DFT results

optPBE-vdW gives In3Ga3P2As4 (Pm) a formation energy from the elements of -0.27 eV per atom.

DFT-r2SCAN gives CdSnAsSb (Cc) a formation energy from the elements of -0.13 eV per atom.

DFT-r2SCAN predicts that FeCuSbAsO6 (R3) (remark: doubtful: it includes the strain energy of another functional's geometry) has a formation energy from the elements of -1.10 eV per atom.

DFT (LDA) gives V7Co6 (R-3m) (remark: doubtful: it includes the strain energy of another functional's geometry) a formation energy from the elements of -0.19 eV per atom.

DFT-HSE06 predicts that Ga2GeSe (I-42d) has a formation energy from the elements of -0.35 eV per atom.

r2SCAN+SOC gives Mg3Ru2PtSn3 (P-62m) (remark: doubtful: it includes the strain energy of another functional's geometry) a formation energy from the elements of -0.30 eV per atom.

TM gives YPtPdIn (F-43m) (remark: doubtful: it includes the strain energy of another functional's geometry) a formation energy from the elements of -0.86 eV per atom.

DFT-HSE06 predicts that MgIn2SnO6 (R3) has a formation energy from the elements of -1.91 eV per atom.

r2SCAN+rVV10 predicts that MoPt2Se5Te (Cm) has a formation energy from the elements of -0.35 eV per atom.

PET-OMat-S (machine-learned potential) gives PtAu3 (P4/mmm) a formation energy from the elements of 0.01 eV per atom.

DFT (LDA) gives monoclinic WO3 (P2_1/c) (remark: doubtful: it includes the strain energy of another functional's geometry) a formation energy from the elements of -2.51 eV per atom. In the lab, it shows a formation enthalpy of -842.9 kJ/mol.

DFT (LDA) gives ZrNb2N (P4/nmm) (remark: doubtful: it includes the strain energy of another functional's geometry) a formation energy from the elements of -1.14 eV per atom.

DFT-r2SCAN predicts that Sc10Ga3As3 (P-62m) has a formation energy from the elements of -0.97 eV per atom.

DFT-HSE06 gives Ba2Ag3Se2S2 (I4/mmm) (remark: doubtful: it includes the strain energy of another functional's geometry) a formation energy from the elements of -1.05 eV per atom.

DFT-PBEsol gives InGa2Al2P5 (I-4m2) a formation energy from the elements of -0.42 eV per atom.

DFT-HSE06 gives Zn3P2O8 (P-1) (remark: doubtful: it includes the strain energy of another functional's geometry) a formation energy from the elements of -2.04 eV per atom. In experiments on Zn3P2O8 (phase not stated), the formation enthalpy is -2892 kJ/mol (298 K).

PET-OMAD-S (machine-learned potential) gives Mg2Pt (I4/mcm) a formation energy from the elements of -0.66 eV per atom. Experiment gives Mg2Pt (I4/mcm) a formation enthalpy of -195.6 kJ/mol (powder, 298 K, solution calorimetry in tin).

DFT-HSE06 gives PbSn2Se2Te (P3m1) a formation energy from the elements of -0.41 eV per atom.

TM gives HfZrBr4Cl2 (C2) (remark: doubtful: it includes the strain energy of another functional's geometry) a formation energy from the elements of -1.67 eV per atom.

r2SCAN+D3(BJ) predicts that HfTa2Se6 (C2/m) has a formation energy from the elements of -1.10 eV per atom.

r2SCAN+D3(BJ) predicts that a freestanding sheet of HfZrTaSe6 (R3) (1 layer) has a formation energy from the elements of -1.23 eV per atom.

r2SCAN+D3(BJ) predicts that VSn4Se10 (C2/m) has a formation energy from the elements of -0.48 eV per atom.

MACE-MPA-0 (machine-learned potential) predicts that FeRuRh8Ni2 (Cm) has a formation energy from the elements of 0.03 eV per atom.

DFT-r2SCAN predicts that Ca6VO8 (Fm-3m) (remark: doubtful: it includes the strain energy of another functional's geometry) has a formation energy from the elements of -3.13 eV per atom.

DFT-PBEsol predicts that Ta7VCr2Rh2 (Cm) has a formation energy from the elements of -0.15 eV per atom.

MACE-MPA-0 (machine-learned potential) gives HfOsAs (P-62m) a formation energy from the elements of -0.57 eV per atom.

DFT-HSE06 gives Mg3Sc4Ru (P4/mmm) (remark: doubtful: it includes the strain energy of another functional's geometry) a formation energy from the elements of -0.29 eV per atom.

DFT-r2SCAN predicts that elpasolite Cs2NaLaBr6 has a formation energy from the elements of -2.24 eV per atom.

rMS-RPBEl gives Ti2MoWAg6Al6 (Fmmm) (remark: doubtful: it includes the strain energy of another functional's geometry) a formation energy from the elements of 0.11 eV per atom.

OFR2 gives La2AuZnSi2 (P-6m2) (remark: doubtful: it includes the strain energy of another functional's geometry) a formation energy from the elements of -0.79 eV per atom.

SevenNet-0 (machine-learned potential) gives Ti3VMo4Pd4 (I4mm) a formation energy from the elements of -0.44 eV per atom.

SevenNet-0 (machine-learned potential) gives FeAlGe (P4_2/mmc) a formation energy from the elements of -0.27 eV per atom.